Formula & Space group & Case & experiment & Functional & Remark & Highest phonon wavenumber at q = 0 (without LO–TO splitting) [1/cm] \\
\hline
Co5Al3 & P3m1 & - & - & PET-OMat-S (machine-learned potential) & without LO-TO splitting & 369 \\
W5AlN6 & P3m1 & - & - & PBEsol & without LO-TO splitting & 799 \\
Na3Nb2S11 & C2/c & - & - & PBEsol & without LO-TO splitting & 516 \\
CaBi2SnO6 & P-6m2 & - & - & SevenNet-l3i5 (machine-learned potential) & without LO-TO splitting & 619 \\
Ni2CuTi5 & Imm2 & - & - & PBEsol & without LO-TO splitting & 292 \\
Ag2PdO2 & Immm & under biaxial strain of -2% in the (010) plane & - & LDA & without LO-TO splitting & 518 \\
Cd2Pt6Si & C2/m & - & - & PBEsol & without LO-TO splitting & 473 \\
C9H5F3MoO3 & P1 & at 4 GPa & C9H5F3MoO3 (P1) at ambient pressure: highest zone-centre phonon 3126 cm⁻¹ (ATR infrared spectroscopy) & r2SCAN+D3(BJ) & without LO-TO splitting & 3325 \\